Ba2SbBr (R-3m) by SevenNet-l3i5 (machine-learned potential) => bulk elastic modulus 28 GPa
C4H4N8 (P21/c), at 4 GPa by r²SCAN+D4 (remark: doubtful) => harmonic average of the effective mass of holes over crystal directions 2.204 m_0
La4PTe3 (Cmmm) by PET-MAD-S 1.6 (machine-learned potential) => cell volume per atom 32.5 Å³ per atom
CaPdPO6 (P312), (0001) biaxial strain, ε∥ = -3.6%, ε⊥ = 0 by r2SCAN meta-GGA (remark: doubtful: the average over energy may be far from the value at the Fermi level itself, and can even change the other way) => DOS near EF (about ±0.2 eV) 0.645 states/eV per atom
ZnCuMo2O8 (P-1), at 8 GPa by r2SCAN meta-GGA => magnetic moment 0.08 μB/atom
AuAg2Sn4 (C2/m) by HSE12s => cell volume per atom 23.5 Å³ per atom
TaTiS2Se2, 2D sheet by DFT-LDA (remark: doubtful) => magnetic moment 0.00 μB/atom
TaCo (Pmma) by HSEsol+SOC => DOS near EF (about ±0.4 eV) 0.702 states/eV per atom
U2Ru2Ga (P4/mbm) by DFT (PBEsol) => theoretical density 13.67 g/cm^3, average nearest-neighbor distance ⟨dNN⟩ 2.648 Å, lattice parameter along the a axis 7.192 Å, c-axis length 3.513 Å, ⟨d⟩ from the Ru site to its 9 NNs 2.780 Å
C7H7NO3Se (P-1) by rVV10 (remark: without LO-TO splitting) => highest Γ-point phonon frequency 3144 1/cm
Fe4PtNi (Cmmm), -1.6% biaxial strain in the (001) plane by r2SCAN meta-GGA => DOS near EF (about ±0.2 eV) 0.756 states/eV per atom, spin polarisation of the electronic states near the Fermi level -64.28 %, largest local magnetic moment (spin contribution) 2.920 μ_B
Sr2Pt4Ga3Al (P-4m2), uniaxial strain ε = +1% along [001] by MGGAC => DOS near EF (about ±0.2 eV) 0.467 states/eV per atom
C18H14O2Se2 (P-1), (001) biaxial strain, ε = +1.5% by HSE06+D3 => lattice parameter along the a axis 4.007 Å, unit-cell parameter b 10.25 Å, c-axis length 10.81 Å, theoretical density 1.742 g/cm^3, average nearest-neighbor distance ⟨dNN⟩ 1.172 Å, shortest C–X distance (X in the first shell) 1.083 Å
AuSbSe (C2/m), under 2 GPa pressure by BEEF-vdW => DOS near EF (about ±0.2 eV) 0.235 states/eV per atom
Ba2ScNbO6 (Amm2), (010) biaxial strain, ε = -1.5% by DFT (PBEsol) => strain energy per atom 6.285 meV/atom, mean biaxial stress (tension positive) -4.666 GPa
MgV2O5 (Cmcm), uniaxial strain ε = -2.4% along [001] by DFT (PBEsol) => magnetic moment 0.25 μB/atom
Li2GaMnSe4 (P2/m), ferromagnetic by N12 => computed VBM–CBM gap 0.00 eV
KTlCa2Br6 (R3), lattice parameters set to KTlPb2Br6 values by DFT (PBEsol) => electron effective mass m* 0.77 m_0
ScPtCuAl (F-43m) by r²SCAN+D3(BJ)-ATM => heat of formation -0.87 eV atom⁻¹
rock-salt InN (Fm-3m) by DFT (PBEsol) => cell volume per atom 12.6 Å³ per atom [expt.: InN (P63mc): volume = 15.39 Å³/atom (diffraction)]
MgPb5Se2Te4 (P3m1) by r2SCAN meta-GGA (remark: without LO-TO splitting) => highest Γ-point phonon frequency 200 1/cm
HfFe4Zn2Ge (P4/mmm) by DFT (PBEsol) (remark: doubtful: it relaxed to a cell whose proportions differ from the given one's by over 8%) => elastic stiffness constant C13 159.7 GPa, elastic stiffness constant C33 236.0 GPa, elastic stiffness constant C44 118.6 GPa, largest local magnetic moment (spin contribution) 0.960 μ_B, Poisson's ratio νH in the Hill approximation 0.306, polycrystalline P-wave velocity 5.369 km/s
WPSe5 (C2/c) by DFT (PBEsol) => computed VBM–CBM gap 0.00 eV
C6H21GaN3P (Cc) by optPBE-vdW => electron effective mass m* 0.96 m_0